When OsO2 (P42/mnm) is measured, the volume is 10.75 Å³/atom (diffraction). GGA-PBEsol gives rutile osmium dioxide a mean atomic volume of 10.6 Å^3/atom.

PET-OMat-S (machine-learned potential) gives MnP-type NiSi (space group Pnma) (+2% biaxial strain in the (001) plane) a wavenumber of the lowest-lying optical phonon at the Brillouin zone centre (negative if imaginary) of 150.3 cm^-1.

r²SCAN predicts that In2Ga3As5 (space group R3m) has a mean atomic volume of 25.0 Å^3/atom.

r²SCAN predicts that LuO6Sc2Y (space group #6) (remark: doubtful: it includes the strain energy of another functional's geometry) has a ΔHf of -3.87 eV/atom.

GGA-PBE gives CdZnW2O8 (space group P2) an effective mass of electrons of 1.64 m_0.

HSE06@PBE predicts that Ca3GeS (space group Imma) (-4.5% uniaxial strain along [010], other dimensions held) has a calculated energy band gap of 1.01 eV.

Measurements on Ni3Sn (Fm-3m) find a volume of 13.37 Å³/atom (diffraction). GGA-PBE gives Ni3Sn (space group #59) a mean atomic volume of 13.3 Å^3/atom.

AM05 predicts that cesium germanium trichloride (CsGeCl3) (space group #221) (in the CsGeBr3 lattice) has an effective mass of electrons of 0.24 m_0.

GW (G0W0 from PBE) predicts that BeMgO2 (space group #156) (under uniaxial strain of +1.5% in the [1-100] direction) has a calculated energy band gap of 6.95 eV.

GGA-PBE gives Al5P3Sb2 (space group R3m) (remark: doubtful: the gap is so narrow that the bands may be inverted) an effective mass of electrons of 0.37 m_0.

mBJ gives Al2GaIn2Sb5 (space group #8) an effective mass of electrons of 0.06 m_0.

GGA-PBEsol predicts that O3SeSn2 (space group #166) has an effective mass of electrons of 0.26 m_0.

MACE-MPA-0 (machine-learned potential) predicts that α-GeTe (space group R3m) (-0.8% biaxial strain in the (0001) plane) has a wavenumber of the lowest-lying optical phonon at the Brillouin zone centre (negative if imaginary) of 115.0 cm^-1.

PET-OMat-S (machine-learned potential) predicts that NiPtSi4 (space group #166) has a Hill-averaged shear modulus GH of 19.83 GPa, a polycrystalline Young's modulus (Hill) of 56.74 GPa, a single-crystal elastic constant C11 of 162.1 GPa, a single-crystal elastic constant C12 of 110.8 GPa, a single-crystal elastic constant C13 of 131.0 GPa and a single-crystal elastic constant C33 of 165.4 GPa.

PET-OMat-S (machine-learned potential) predicts that N4NbTaZr2 (space group #187) ((11-20) plane strained biaxially by +0.75%) has a mean atomic volume of 11.5 Å^3/atom.

GGA-PBE predicts that IrS4Ta (space group #31) (ε_biax = +1.6% in the (001) plane, all other strains zero) has a calculated direct band gap of 0.377 eV.

HSE06@PBE gives YInGaN3 (space group Imm2) a calculated energy band gap of 1.63 eV.

GGA-PBEsol gives HfSe8Zr3 (space group #111) a calculated direct band gap of 0.434 eV.

PBE+D3(BJ) predicts that GeO6Si2 (space group #5) has a calculated direct band gap of 4.586 eV.

GGA-PBEsol gives Ba2O6ScTa (space group #47) (in the ScPb2TaO6 lattice) an average nearest-neighbor distance of 2.166 Å and an average Ba-site bond length (first coordination sphere) of 2.881 Å.

LDA gives Bi3AsO7 (space group P-1) (+1% biaxial strain in the (001) plane, other dimensions held) a calculated energy band gap of 1.90 eV.

r²SCAN gives CrMoSi2 (space group #4) ((001) plane strained biaxially by -1.6%) a calculated energy band gap of 0.00 eV.

RPBE+D3 gives a 2D sheet of BiSb3Te6 (remark: doubtful) a hole eff. mass (directional harmonic avg.) of 0.514 m_0.

GGA-PBEsol predicts that HfZrC2 (space group R-3m) (+2% biaxial strain in the (0001) plane, other dimensions held) has a calculated energy band gap of 0.00 eV.

GGA-PBEsol predicts that GaIn3O6 (space group #146) ((0001) plane strained biaxially by -1.5%) has a total energy per atom referenced to zero strain of 6.264 meV atom⁻¹ and an average in-plane stress (tensile positive) of -5.337 GPa.

GGA-PBEsol predicts that BiAlSe3 (space group R3c) has a mean atomic volume of 24.5 Å^3/atom.

GGA-PBEsol gives magnesium fluoride (MgF2) (space group #136) (in the MnF2 lattice) an average nearest-neighbor distance of 2.114 Å and a mean bond length between the Mg site and its 6 nearest neighbours of 2.117 Å.

WC gives NiPd (space group #166) ((0001) plane strained biaxially by +1%) a net magnetization of 0.53 μB/atom.

When BaV2O6 (C222) is measured, the formation enthalpy is -2282 kJ/mol (298 K). PBE+U predicts that barium metavanadate (BaV2O6) (space group #21) has a ΔHf of -2.71 eV/atom.

When Sc2O3 (Ia-3) is measured, the volume is 11.96 Å³/atom (diffraction). GGA-PBE gives scandia (Sc2O3) (space group #167) a mean atomic volume of 11.9 Å^3/atom.

optB88-vdW gives SnZnS2 (space group P-6m2) a mean atomic volume of 28.2 Å^3/atom.

GGA-PBE gives lanthanum oxyselenide (La2O2Se) (space group #164) (remark: without LO-TO splitting) a highest-frequency Γ mode without LO–TO splitting of 374 cm^-1.